Simulation summary

monoclinic ScAu6Zn [No. 8]; DFT-PBEsol; volume 17.0 Å³/atom
tetragonal Ti3Mo5 [No. 123]; EAM (force field); volume 16.2 Å³/atom
trigonal MgSnZnSe3 [No. 156]; DFT-r2SCAN; volume 22.2 Å³/atom
AuCu I, +0.8% strain applied along the [110] axis; EAM (force field) (remark: doubtful: it relaxed to a cell whose proportions differ from the given one's by over 8%); volume 14.1 Å³/atom; vs lab value: unstrained AuCu (P4/mmm): volume = 14.39 Å³/atom (diffraction)
rhombohedral cadmium metagermanate (CdGeO3) [No. 167], under an applied pressure of 20 GPa; rSCAN; volume 9.6 Å³/atom; vs lab value: CdGeO3 (C2/c) at ambient pressure: volume = 13.41 Å³/atom (diffraction)
tetragonal NaLaHf2O6 [No. 123]; DFT-PBEsol; volume 13.4 Å³/atom
tetragonal AuAg8 [No. 139], (001) plane strained biaxially by +1%; DFT-r2SCAN; volume 17.4 Å³/atom
orthorhombic Lu2ZnNi2 [No. 71], -1.5% strain applied along the [100] axis; DFT-r2SCAN; volume 17.1 Å³/atom